DFT results

With DFT-PBE, we obtain for GeBiSbS4 (I-4m2) an energy of formation of -0.2 eV/atom.

Calculations on GaScN₂ (gallium scandium nitride) (P4/mmm) with RPBE yield a volume of 11 Å³/atom.

With DFT-PBEsol, we obtain for CoAg2Cu (Ama2) (+1% uniaxial strain along [010]) a volume of 14 Å³/atom.

With rVV10, we obtain for CdI2-type platinum(IV) oxide (remark: without LO-TO splitting) a top optical phonon of 538 cm-1. Measurements on PtO2 (P-3m1) find a highest zone-centre phonon of 560 cm⁻¹ (α, Eg, highest of Raman-active modes only, Raman scattering).

Calculations on SrHg (Pm-3m) with DFT-PBEsol (remark: doubtful) yield a volume of 30 Å³/atom. In experiments on it, the volume is 30.93 Å³/atom (diffraction).

Calculations on TiV₃O₆ (titanium vanadium oxide) (R3) with HSEsol yield a calculated band gap of 0.0 eV.

With DFT-PBE, we obtain for Mg2Zn3O5 (C2/m) a mean electron mass of 0.24 m_e.

With CHGNet 0.3.0 (machine-learned potential), we obtain for GaAl₂N₃ (gallium aluminum nitride) (P3m1) (biaxial ε∥ = +2%, (0001) plane) a volume of 11 Å³/atom.

Calculations on Ti₃CrCN₃ (Cm) with CHGNet 0.3.0 (machine-learned potential) yield a volume of 9 Å³/atom.

With rev-vdW-DF2, we obtain for VSbO₃ (P4mm) (remark: not the ground state) an energy of formation of -1.8 eV/atom.

Calculations on MgCdSe₂ (magnesium cadmium selenide) (P3m1) (ordering with P3m1 symmetry, 25% of pairs unlike) with DFT-PBE yield an energy of formation of -0.9 eV/atom.

With revPBE+D3(BJ), we obtain for anti-CdCl2-type Cs2O (R-3m) (remark: without LO-TO splitting) a top optical phonon of 287 cm-1.